r2SCAN meta-GGA run on tetragonal niobium vanadium copper germanide (NbVCu2Ge4) [P4mm], neutral H at an interstitial site (H_i), supercell of 32 atoms finished: largest displacement of a host atom = 0.144 angstrom
DFT-LDA run on trigonal barium magnesium hydride (Ba2MgH6) [P-3m1] finished: mean atomic volume = 13 Å³/atom
HSE06 hybrid DFT run on NbCo2 [P63/mmc] finished: calculated VBM–CBM gap = 0.0 eV [experiment: NbCo2 (MgCu2 type, Fd-3m): band gap = 0 eV (a metal, no gap)]
DFT (PBEsol) run on Al6P5As [C2] finished: mean atomic volume = 21 Å³/atom
SCAN+rVV10 run on tetragonal lanthanum manganese aluminum carbide (LaMn2Al2C) [P4/mmm], neutral Al-on-Mn antisite defect (Al_Mn), supercell of 24 atoms (remark: doubtful: the result may owe much to the strain of another method's geometry) finished: density of states N(E) averaged over approximately EF ± 0.4 eV = 0.476 states/eV per atom, spin polarization around the Fermi energy = 11.02 %, total spin moment ms of the cell = 13.62 Bohr magnetons, maximum local spin moment = 2.664 Bohr magnetons
r2SCAN+rVV10 run on SrCa3Ge2 [Pmc21], (110) surface, 8.5 Å film finished: surface energy σ = 0.9 J/m2
DFT (PBEsol) run on trigonal calcium palladium antimonide (Ca2Pd6Sb3) [P31m], Bi-for-Sb substitution (Bi_Sb), on 1 of 9 sublattice sites finished: density of states N(E) averaged over approximately EF ± 0.4 eV = 0.417 states/eV per atom
SevenNet-l3i5+D3(BJ) (machine-learned potential) run on orthorhombic La4SOSe4 [Amm2] finished: Hill shear modulus = 27.14 GPa, E_Hill = 72.14 GPa, highest Γ-point phonon frequency of the simulation cell = 348.1 cm^-1, ν_VRH = 0.329, longitudinal acoustic velocity (polycrystalline average) = 4.236 km/s, transverse acoustic velocity vT in polycrystalline form = 2.138 km/s
WC run on trigonal hafnium niobium molybdenum nitride (HfNb2Mo3N6) [P312], W-for-Nb substitution (W_Nb) (site 2 of 2), on 1 of 6 sublattice sites (remark: doubtful: it includes the strain energy of another functional's geometry) finished: substitutional energy = 1.6 eV
r2SCAN+rVV10 run on cubic Ta3Mo intermetallic [Fm-3m], neutral missing Mo atom (v_Mo), supercell size: 32 atoms, chemical potential limit: Ta-rich (remark: doubtful: it includes the strain energy of another functional's geometry) finished: ΔEf = 3.8 eV
optB88-vdW run on titanium tin platinum selenide (TiSn2Pt2Se10), neutral missing Se atom (v_Se) (next to 1 Pt and 2 Sn) in a sheet, supercell of 30 atoms finished: work function Φ = 5.2 eV
SevenNet-l3i5 (machine-learned potential) run on orthorhombic Au2O3 (auric oxide) [Fdd2] finished: mean atomic volume = 14 Å³/atom [experiment: volume = 12.95 Å³/atom (diffraction)]
HSE06 hybrid DFT run on Mn4BeSn7 [Imm2], far pair (remark: doubtful: it includes the strain energy of another functional's geometry) finished: pair binding energy (negative = bound) = -0.172 eV
MS1 run on hexagonal yttrium nickel telluride (Y2Ni2Te) [P-6m2], (11-20) surface, 8.0 Å thick film finished: density of states N(E) averaged over approximately EF ± 0.2 eV = 0.681 states/eV per atom
rVV10 run on HfTaS2Se2 [C2/m] finished: bulk modulus = 40 GPa
DFT (PBEsol) run on orthorhombic niobium vanadium nitride (NbVN2) [Imm2], (100) surface, 8.5 Å thick film finished: net magnetization = 0.2 μ_B/atom
optB88-vdW run on trigonal Al4N3P [P3m1], (11-20) surface, 4.9 Å thick film finished: ionization potential = 5.3 eV
SG4 run on tetragonal scandium copper silicide (ScCu2Si2) [I4/mmm], Ti-for-Sc substitution (Ti_Sc), on 1 of 5 sublattice sites finished: density of states N(E) averaged over approximately EF ± 0.4 eV = 0.262 states/eV per atom
r2SCAN+rVV10 run on MgTi5 [P-6m2], neutral Ti-on-Mg antisite, 24-atom cell, Ti-rich (remark: doubtful: it includes the strain energy of another functional's geometry) finished: ΔEf = 0.2 eV
r2SCAN meta-GGA run on monoclinic FeIr4 intermetallic [C2/m], Al-for-Fe substitution (Al_Fe), on 1 of 6 sublattice sites finished: unit-cell parameter a = 8.503 angstrom, lattice constant b = 3.838 angstrom, unit-cell parameter c = 6.017 angstrom, mean dopant–neighbour distance over the 12 closest atoms = 2.707 angstrom, relative change in volume per atom = 0.265 %
PBEsol+DMFT run on Co3Si [P63/mmc] finished: largest screened d-shell local moment in the paramagnetic phase = 0.274 Bohr magnetons, instantaneous d-shell moment (maximum over sites) = 1.435 Bohr magnetons
DFT (PBEsol) run on trigonal RuNi3Cu2 intermetallic [P3m1], (11-20) surface, 5.1 Å thick film finished: mean distance to the closest neighbouring atom = 2.392 angstrom, slab thickness between the outermost nuclei = 3.682 angstrom, shortest nearest-neighbor distance = 2.350 angstrom
MS-PBEl run on orthorhombic strontium palladium antimonide (SrPd2Sb) [Pnma], (100) surface, 11.6 Å thick film finished: density of states N(E) averaged over approximately EF ± 0.2 eV = 0.566 states/eV per atom
AM05 run on cubic palladium tin sulfide (Pd3Sn2S2) [I213], N-for-S substitution (N_S), on 1 of 8 sublattice sites finished: density of states N(E) averaged over approximately EF ± 0.4 eV = 0.346 states/eV per atom